cesium rubidium potassium sulfide (CsRb$_{2}$KS$_{2}$) (space group P$\bar{4}$m2) by r²SCAN (remark: without LO-TO splitting) → highest optical phonon frequency at Γ 181 1/cm
Mo-Pb compound Mo$_{3}$Pb (space group Pm$\bar{3}$n) by WC → frequency of the lowest Γ-point optical mode (negative values denote imaginary frequencies) 68.06 1/cm
MgZn$_{3}$Se$_{2}$Te$_{2}$ (space group C2) by LDA+U (remark: doubtful: it includes the strain energy of another functional's geometry) → mixing energy relative to Zn$_{2}$SeTe and Mg$_{2}$SeTe in the I$\bar{4}$2d structure 11.28 meV/atom
Li3YP2 (space group P-3m1) by r²SCAN → computed lowest direct bandgap 1.522 eV
TiNbMoIr (space group F-43m) by AM05 → formation enthalpy -0.49 eV per atom
magnesium cadmium zinc sulfide (Mg$_{2}$CdZn$_{2}$S$_{5}$) (space group R3m) by SCAN (remark: doubtful: it includes the strain energy of another functional's geometry) → formation enthalpy -1.18 eV per atom
lithium tantalum oxide (Li$_{7}$TaO$_{6}$) (space group R3), +1.2% (0001) biaxial strain by HISS → computed lowest direct bandgap 7.155 eV
TaSi$_{4}$C$_{3}$Ge$_{2}$ (space group Cm) by HSE12 → volume per atom 14.1 Å3/atom
SrLaZnNbO$_{6}$ (space group P1) by HSE06 (remark: doubtful) → volume per atom 12.8 Å3/atom
sodium rhenium oxide (Na$_{3}$ReO$_{4}$) (space group I$\bar{4}$2m) by MACE-MPA-0 (machine-learned potential) → modulus of rigidity (Hill average) 17.24 GPa, Hill Young's modulus E$_{H}$ 45.43 GPa, single-crystal elastic constant C11 105.2 GPa, single-crystal elastic constant C12 24.93 GPa, single-crystal elastic constant C13 21.41 GPa, single-crystal elastic constant C33 50.79 GPa
Ti-Fe compound Ti$_{4}$Fe (space group I4/m) by AM05 → DOS near E$_{F}$ (about ±0.2 eV) 1.307 states/eV per atom
silver indium tin telluride (AgInSnTe$_{4}$) (space group I$\bar{4}$) by PBEsol → modulus of rigidity (Hill average) 14.95 GPa, Hill Young's modulus E$_{H}$ 38.15 GPa, single-crystal elastic constant C11 40.40 GPa, single-crystal elastic constant C12 22.36 GPa, single-crystal elastic constant C13 22.18 GPa, single-crystal elastic constant C33 41.11 GPa
Au-In compound AuIn (space group Pnma) by MACE-MPA-0 (machine-learned potential) → formation enthalpy -0.22 eV per atom; vs observed: AuIn (phase not stated): formation enthalpy -10.8 kcal/mol (298.15 K)
CdHg$_{5}$Se$_{2}$Te$_{4}$ (space group Cm), at a pressure of 3 GPa by MACE-MPA-0 (machine-learned potential) → volume per atom 32.5 Å3/atom
Sc-Ir-Ga compound ScIrGa$_{2}$ (space group Cmcm), at a pressure of 6 GPa by r²SCAN (remark: without LO-TO splitting) → highest optical phonon frequency at Γ 251 1/cm
chalcopyrite AgAlSe$_{2}$, uniaxial strain ∥ [100]: +1% by r²SCAN → computed energy gap 1.78 eV; vs observed: unstrained AgAlSe2 (I-42d): band gap 2.55 eV
Ca-Pd-Cd compound Ca$_{2}$Pd$_{2}$Cd (space group Immm) by r2SCAN-L → DOS near E$_{F}$ (about ±0.2 eV) 0.413 states/eV per atom
Ge$_{3}$Si (space group P$\bar{4}$m2), at a pressure of 2 GPa by Tersoff (force field) → volume per atom 21.4 Å3/atom
rubidium sodium zinc sulfide (RbNaZnS$_{2}$) (space group C2/c) by PBEsol → hole effective mass m$_{h}$* harmonically averaged over directions 0.881 m0
tungsten zirconium carbide (WZr$_{3}$C$_{4}$) (space group Amm2) by PBEsol → Debye temperature from elastic wave velocities 376.4 K
scandium lutetium aluminum oxide (ScLu$_{2}$AlO$_{6}$) (space group C2/m) by MACE-MPA-0 (machine-learned potential) → frequency of the lowest Γ-point optical mode (negative values denote imaginary frequencies) -78.20 1/cm
Lu2BiTe (space group R-3m) by MS-PBEl → volume per atom 28.0 Å3/atom
LiGeP (space group R3m) by TASK → computed energy gap 1.09 eV
terbium manganese cobalt silicide (TbMnCoSi$_{2}$) (space group I$\bar{4}$m2) by PET-OMat-S (machine-learned potential) → maximum zone-centre vibrational frequency of the computational cell 397.9 1/cm, mixing energy relative to TbMn$_{2}$Si$_{2}$ and TbCo$_{2}$Si$_{2}$ in the I4/mmm structure 29.60 meV/atom